DFT results

Crystal; Symmetry; lab value; Theory; Remark; Mean atomic volume [A^3/atom]
LaY2In6; P6/mmm; -; DFT-PBEsol; -; 25.3
tetragonal ScTaAu8; P4/m, No. 83; -; DFT-PBEsol; -; 17.0
VNi4Al; C2/m; -; BEEF-vdW; -; 11.7
scheelite lutetium orthovanadate; -; LuVO4 (I41/amd): volume 12.80 Å³/atom (298 K, diffraction); DFT-r2SCAN; -; 11.4
rhombohedral Ag3TeSe3F; R3m, No. 160; -; SevenNet-0 (machine-learned potential); -; 26.9
triclinic Fe3In2Si3; P-1, No. 2; -; DFT-HSE06; -; 13.6
orthorhombic La2Ru2Zn; Immm, No. 71; -; PET-OMat-S (machine-learned potential); -; 21.7
orthorhombic ZrNi2Cu3; Cmmm, No. 65; -; DFT-r2SCAN; -; 13.1
tetragonal DyCuOSe; P4/nmm, No. 129; -; DFT-r2SCAN; not the ground state; 16.6
BiInTe3; P21/m; -; PET-OMat-S+D3(BJ) (machine-learned potential); -; 37.7
α-SnO; P4/nmm; volume 17.46 Å³/atom (diffraction); rev-vdW-DF2; -; 17.9
orthorhombic YAuSi; Cmc21, No. 36; YAuSi (P63mc): volume 20.03 Å³/atom (diffraction); DFT-HSE06; -; 20.4
hexagonal InGaS2; P63mc, No. 186; -; r2SCAN+D4; -; 24.0
orthorhombic LaCoPbGeSi; Imm2, No. 44; -; AM05; -; 20.0
Ba3MoWO9; R3c; -; DFT-r2SCAN; -; 14.8
tetragonal La2TiZnBi2O2; P-4m2, No. 115; -; SevenNet-l3i5 (machine-learned potential); -; 22.5
orthorhombic Co2Ga3Sn; Fmm2, No. 42; -; PET-OMat-S (machine-learned potential); -; 15.9
monoclinic Bi4TeSeS; P21/m, No. 11; -; r2SCAN+D3(BJ); -; 31.4
monoclinic Sc3SbSe2; C2/c, No. 15; -; DFT-PBEsol; -; 21.2
hexagonal zirconium digermanide; P6222, No. 180; ZrGe2 (Cmcm): volume 17.78 Å³/atom (diffraction); DFT-PBEsol; -; 17.6
Rb2PdN2O4Cl2; Cmce; volume 20.71 Å³/atom (diffraction); DFT-HSE06; -; 21.6
monoclinic In3Al6BC2; C2/m, No. 12; -; vdW-DF2; -; 18.1
orthorhombic GaAl4N5; Immm, No. 71; -; DFT-r2SCAN; -; 8.5
cubic WMo3; Fm-3m, No. 225; -; MACE-MPA-0 (machine-learned potential); -; 15.8
Mg2ZnS2Se; I4mm; -; DFT-PBEsol; -; 17.8
cubic Nb6TeSe; Pm-3, No. 200; -; DFT (LDA); -; 16.7
monoclinic In3Ga2As4Sb; Cm, No. 8; -; PET-OMat-S (machine-learned potential); -; 28.4
TiNbZn6; P4/mmm; -; DFT-PBEsol; -; 14.4
BaAgInP2; C2/m; -; DFT-r2SCAN; -; 26.6
orthorhombic barium trisulfide; Aea2, No. 41; BaS3 (P21212): volume 24.16 Å³/atom (diffraction); PET-MAD-S 1.6+D3(BJ) (machine-learned potential); -; 28.0
tetragonal Cd5SeTe4; I-4, No. 82; -; DFT (LDA); -; 31.4
tetragonal HgZnTe2; I-42d, No. 122; -; SevenNet-0 (machine-learned potential); -; 32.9